Within r²SCAN, MgCo2Pb (space group P4/mmm, No. 123) is found to have a bulk modulus B0 of 129 GPa.
MnRhNiGa (space group Pmmm, No. 47) was studied in GGA-PBEsol, where its minimum optical phonon frequency ω_min at the Γ point (imaginary modes negative) equals 138.3 cm^-1.
MnAlB (space group C2/m, No. 12) (+1.2% biaxial strain in the (001) plane) was studied in r²SCAN, where its elastic strain energy equals 3.403 meV per atom and its mean in-plane stress σ∥ (positive = tensile) equals 4.294 GPa.
Within r²SCAN, Y2AuMg (space group Fm-3m, No. 225) (on the lattice of Y2AuZn) is found to have a C44 of 48.29 GPa, a polycrystalline Poisson's ratio ν (Hill average) of 0.332, a polycrystalline longitudinal sound velocity of 4.300 km/s, a transverse elastic wave velocity in the polycrystal of 2.158 km/s and a Debye temperature from elastic constants of 253.8 K.
cubic Laves phase ScNi2 (at 2.5 GPa) was studied in LDA (VWN), where its DOS near EF (about ±0.2 eV) equals 0.708 states/eV per atom.
Within r²SCAN, CaCoS2O8 (space group C2/m, No. 12) (-1% uniaxial strain along [100]) is found to have a maximum local spin moment of 2.728 Bohr magnetons, an elastic strain energy of 0.461 meV per atom and a uniaxial stress (tension positive) of -0.753 GPa.
Li2Ta2SeS3 (space group P3m1, No. 156) was studied in r²SCAN, where its E_f equals -1.38 eV per atom.
Within OFR2, Li8Si (space group I4/mmm, No. 139) is found to have a DOS near EF (about ±0.2 eV) of 0.317 states/eV per atom.
Within SevenNet-l3i5 (machine-learned potential), Ba2ScS4 (space group I4/mmm, No. 139) is found to have a minimum optical phonon frequency ω_min at the Γ point (imaginary modes negative) of 54.19 cm^-1.
Within LDA, C4Te6 (space group P21/c, No. 14) is found to have an electron band mass of 0.54 m_e.
Within v2-sregTM, a nanosheet of ZrSn3Se8 is found to have an ionization potential of 5.97 eV.
HfScCu2Si2 (space group P21/m, No. 11) was studied in PET-OMAD-S (machine-learned potential), where its minimum optical phonon frequency ω_min at the Γ point (imaginary modes negative) equals 70.75 cm^-1.
MgSc2Zr (space group P4/mmm, No. 123) was studied in BEEF-vdW, where its E_f equals -0.05 eV per atom.
NaScAsH (space group P63mc, No. 186) was studied in GGA-PBEsol, where its Debye temperature from elastic constants equals 330.6 K.
RbCaVI2Cl4 (space group C2, No. 5) (spins alternating (001) planes) was studied in GGA-PBEsol, where its ρ equals 3.182 g/cc and its ⟨dNN⟩ equals 2.588 Å.
Within r²SCAN, Cu2ZnGeS2Se2 (space group P1, No. 1) is found to have a volume of 20.1 Å^3/atom.
BaCdAsF (space group P4/nmm, No. 129) (-0.75% uniaxial strain along [001]) was studied in r²SCAN, where its electron band mass equals 0.25 m_e.
Within PBEsol+DMFT, RhSeSO8 (space group Cm, No. 8) is found to have a largest long-lived d-shell local moment in the paramagnetic state of 0.845 Bohr magnetons and a largest instantaneous d-electron local moment of 1.429 Bohr magnetons.
Within r²SCAN, Mn2IrO4 (space group Imma) (Imma order with 46% unlike pairs) (remark: not the ground state) is found to have a magnetic moment of 1.29 μB/atom.
Within r2SCAN+SOC, Y2N3 (space group P-3m1, No. 164) is found to have a DOS near EF (about ±0.2 eV) of 1.176 states/eV per atom.
Within HSE, kagome iron germanide is found to have a volume of 15.6 Å^3/atom. When FeGe (P213) is measured, the volume is 12.89 Å³/atom (diffraction).
C32H22CuN8O4S4 (space group P1, No. 1) (at 2 GPa) was studied in r2SCAN+D3(BJ), where its magnetic moment equals 0.01 μB/atom.
Rb2MgMnF6 (space group P4/mmm, No. 123) (+1.5% biaxial strain in the (001) plane) was studied in DSH (remark: not the ground state), where its magnetic moment equals 0.50 μB/atom.
Hf4NbS8Te2 (space group P3m1) (+1% uniaxial strain along [11-20]) was studied in r2SCAN+rVV10, where its a equals 3.641 Å, its length of lattice vector c equals 30.48 Å, its ρ equals 6.220 g/cc, its ⟨dNN⟩ equals 2.571 Å, its shortest Te–neighbor distance in the first coordination shell equals 2.822 Å and its largest Te–ligand distance in the first coordination shell equals 2.869 Å.